{"formula": "Re3Ir", "sg": "Pm-3m", "case": "+2% biaxial strain in the (001) plane", "xc": "HSE", "calculated band gap [eV]": 0.00}
{"formula": "Ga3Ti", "sg": "Pm-3m, cubic", "case": "on the lattice of TiAl3", "xc": "HSE03", "bulk elastic modulus [GPa]": 105}
{"formula": "YNiSb", "sg": "F-43m", "case": "+0.8% biaxial strain in the (001) plane", "xc": "r²SCAN", "mean atomic volume [Å^3/atom]": 21.4, "expt.": "unstrained YNiSb (F-43m): volume 20.96 Å³/atom (diffraction)"}
{"formula": "GaIn5N5As", "sg": "Cm, monoclinic", "case": "-2% biaxial strain in the (001) plane", "xc": "r²SCAN", "calculated band gap [eV]": 0.00}
{"formula": "NiCoPtSi6", "sg": "Imm2, orthorhombic", "xc": "r²SCAN", "crystal density [g/cm^3]": 6.477, "average nearest-neighbor distance [Å]": 2.325, "unit cell dimension a [Å]": 3.844, "lattice parameter b [Å]": 5.566, "c-axis lattice parameter [Å]": 11.53, "mean distance between the platinum site and the 8 closest atoms [Å]": 2.471}
{"formula": "Co3Al2NiPt4", "sg": "Amm2, orthorhombic", "xc": "HSE", "electronic density of states near the Fermi level (within about 0.2 eV) [states/eV per atom]": 0.202, "spin polarization near the Fermi level [%]": -6.60, "maximum local spin moment [Bohr magnetons]": 2.308}
{"formula": "Al5Co4Mo", "sg": "P4/mmm, tetragonal", "case": "-1.2% biaxial strain in the (001) plane", "xc": "optPBE-vdW", "electronic density of states near the Fermi level (within about 0.2 eV) [states/eV per atom]": 0.619, "elastic strain energy [meV/atom]": 0.939, "average of the two in-plane principal stresses (tension taken as positive) [GPa]": -0.921}
{"formula": "PdNi5", "sg": "P4/mmm, tetragonal", "case": "spins ferromagnetic", "xc": "MS-B86bl", "electronic density of states near the Fermi level (within about 0.2 eV) [states/eV per atom]": 1.232, "spin polarization near the Fermi level [%]": -73.83, "maximum local spin moment [Bohr magnetons]": 0.769}